Computed values

Q: What does WC give for MgLuLi2(110) surface (Fm-3m, #225) (d_slab = 12.5 Å)?
A: The calculated band gap Eg is 0.00 eV.

Q: What does HSE06 give for KYS2 (R-3m, #166)?
A: The calculated band gap Eg is 3.32 eV.
Experiment gives KYS2 (R-3m) an optical gap of 4.01 eV (at room temperature, from photoluminescence excitation spectra, on an Eu-doped single crystal).